DFT results

When hexagonal FeB3O6 (P6_3/m, No. 176) is calculated with r2SCAN+U, the theoretical band gap is 2.25 eV. We ran r2SCAN on tetragonal SrFe2Si2 (I4/mmm, No. 139) (no spin) and found that its formation energy per atom is -0.18 eV/atom. When tetragonal dipotassium hexachlororhenate (P4/mmm, No. 123) is calculated with HSE06, the magnetic moment is 0.33 μB per atom. We ran r2SCAN+U on rhombohedral sodium hexafluorocobaltate (R-3, No. 148) and found that its formation energy per atom is -2.71 eV/atom. We ran HSE06 on KLiB2O4 (P21) and found that its formation energy per atom is -2.34 eV/atom. When tetragonal LiMn2CuAs2 (P-4m2, No. 115) is calculated with r2SCAN, the mean atomic volume is 17.0 Å³/atom. We ran r2SCAN on Ba2LaI7 (R-3m) and found that its magnetic moment is 0.00 μB per atom. When tetragonal Sc2Sb (P4/nmm, No. 129) is calculated with r2SCAN, the G-modulus is 46.9 GPa and the elastic modulus is 117 GPa. We ran r2SCAN on K2(BF4)F (P-421m) and found that its mass density is 2.15 g/cm^3, its formation energy with respect to competing phases is 212 meV/atom and its E_coh per atom is 4.50 eV/atom. When monoclinic AuI2Cl (P2_1/m, No. 11) is calculated with r2SCAN+rVV10, the formation energy with respect to competing phases is 44 meV/atom. We ran r2SCAN on trigonal NaVTeO6 (P3, No. 143) and found that its max. longitudinal piezoelectric e coefficient is 0.10 C m⁻², its maximum d33 over all orientations is 2.0 pC/N, its highest longitudinal piezoelectric g coefficient is 15.3 mV m/N, its highest shear piezoelectric constant d of any crystal cut is 9.6 pC/N, its hydrostatic piezoelectric charge coefficient is 0.4 pC/N and its highest electromechanical coupling k² of a plate in the thickness-longitudinal mode is 0.1 %. We ran r2SCAN+U on tetragonal NiReF6 (I4/m, No. 87) and found that its largest site-resolved magnetic moment is 1.76 μ_B, its volume magnetization μ0M is 0.00 T and its energetic preference for ferromagnetism over the lowest-lying alternative ordering is -7 meV per magnetic atom. When Cr2TiO5 (C2/c) is calculated with r2SCAN, the theoretical band gap is 1.54 eV. When hexagonal Ba5Al5Pb (P-6m2, No. 187) is calculated with r2SCAN, the mean atomic volume is 32.8 Å³/atom. When Sc5Ru3 (P63/mcm) is calculated with r2SCAN, the mass density is 5.82 g/cm^3, the E_coh per atom is 5.33 eV/atom and the D(EF) is 0.67 per eV per atom. We ran r2SCAN on cubic TaIr (Pm-3m, No. 221) and found that its mean atomic volume is 16.3 Å³/atom. As measured, TaIr (Pmma) has a volume of 15.47 Å³/atom (diffraction). When tetragonal strontium gallium tantalate (I4/m, No. 87) is calculated with r2SCAN, the mean atomic volume is 12.3 Å³/atom. Experimentally, it has a volume of 12.27 Å³/atom (298 K, diffraction). When orthorhombic Na2PdO2 (Immm, No. 71) is calculated with HSE06, the theoretical band gap is 3.14 eV. When orthorhombic Be2MoF6 (Amm2, No. 38) is calculated with r2SCAN+U, the largest site-resolved magnetic moment is 2.18 μ_B, the volume magnetization μ0M is 0.00 T and the energetic preference for ferromagnetism over the lowest-lying alternative ordering is -13 meV per magnetic atom. We ran HSE06 on orthorhombic ytterbium orthoaluminate (Pnma, No. 62) and found that its largest site-resolved magnetic moment is 0.99 μ_B, its volume magnetization μ0M is 0.23 T and its energetic preference for ferromagnetism over the lowest-lying alternative ordering is 0.0 meV per magnetic atom. Experiment gives it a saturation moment per atom of 0.76 μB (2 K, angle-dependent magnetisation at 5 T). We ran DD-r2SCANH with spin-orbit coupling on tetragonal HfB2O5 (P4/nbm, No. 125) and found that its theoretical band gap is 8.34 eV. We ran r2SCAN+U on triclinic GaTiF6 (P-1, No. 2) and found that its theoretical direct band gap is 1.99 eV. We ran r2SCAN+rVV10 on monoclinic Li7Pr2C (P2/m, No. 10) and found that its formation energy per atom is -0.03 eV/atom. When orthorhombic CaYO2(NO2) (Cmm2, No. 35) is calculated with HSE06, the formation energy per atom is -2.19 eV/atom. We ran HSE06 on monoclinic LuYF6 (P2_1/m, No. 11) and found that its theoretical direct band gap is 10.18 eV. We ran HSE06 on rhombohedral yttrium triiodide (R-3, No. 148) and found that its theoretical direct band gap is 3.92 eV. We ran r2SCAN+U+rVV10 on tetragonal BaCrCl4 (I4/mcm, No. 140) and found that its mean atomic volume is 28.0 Å³/atom. We ran r2SCAN on hexagonal NaTaSe2 (P-6m2, No. 187) and found that its mass density is 7.40 g/cm^3 and its E_coh per atom is 4.61 eV/atom. When monoclinic NaYCl4 (P2/c, No. 13) is calculated with r2SCAN0, the mean atomic volume is 27.3 Å³/atom. We ran r2SCAN+U on tetragonal ferrous niobate (P4_2/mnm, No. 136) and found that its formation energy per atom is -2.69 eV/atom. When tetragonal RbInS2 (I4/mcm, No. 140) is calculated with r2SCAN, the mass density is 3.97 g/cm^3, the formation energy with respect to competing phases is 39 meV/atom and the E_coh per atom is 3.40 eV/atom. When cubic ScMgRuCu (F-43m, No. 216) is calculated with r2SCAN, the mean atomic volume is 15.7 Å³/atom.